{"compound": "tetragonal CrRh4", "space_group": "#87", "method": "MACE-MPA-0 (machine-learned potential)", "V/N [Å^3/atom]": 13.8}
{"compound": "orthorhombic BaCuScSe3", "space_group": "#63", "system": "uniaxial [100] strain of -1.5%", "method": "r2SCAN", "V/N [Å^3/atom]": 24.0}
{"compound": "orthorhombic Cu2GeS4Zn", "space_group": "#40", "method": "PBEsol", "V/N [Å^3/atom]": 18.2}
{"compound": "trigonal NbS7SeW3", "space_group": "#156", "system": "at 4 gigapascals", "method": "GFN1-xTB (tight binding)", "V/N [Å^3/atom]": 16.1}
{"compound": "orthorhombic Al4As3Ga4P5", "space_group": "#25", "system": "at 2 gigapascals", "method": "PBEsol", "V/N [Å^3/atom]": 20.7}
{"compound": "Sr2CaAl7", "space_group": "P-4m2", "method": "HSE06", "V/N [Å^3/atom]": 24.6}
{"compound": "orthorhombic AlBi2Ga", "space_group": "#25", "method": "BEEF-vdW", "V/N [Å^3/atom]": 34.3}
{"compound": "rhombohedral Hf2RhV3", "space_group": "#166", "method": "HSE06", "V/N [Å^3/atom]": 16.0}
{"compound": "1T-Se2Sn", "space_group": "#164", "observed": "volume = 25.73 Å³/atom (diffraction)", "method": "CHGNet 0.3.0+D3(BJ) (machine-learned potential)", "remark": "doubtful: it relaxed to a cell whose proportions differ from the given one's by over 8%", "V/N [Å^3/atom]": 24.6}
{"compound": "trigonal Ga2GeRu2", "space_group": "#164", "method": "r2SCAN", "V/N [Å^3/atom]": 15.5}
{"compound": "cubic pyrochlore Ca2O7Ta2", "system": "uniaxial [110] strain of +1%", "observed": "unstrained Ca2O7Ta2 (Fd-3m): volume = 12.67 Å³/atom (diffraction)", "method": "LAK", "V/N [Å^3/atom]": 13.2}
{"compound": "PbSnSe2", "space_group": "Amm2", "method": "r2SCAN+rVV10", "V/N [Å^3/atom]": 27.5}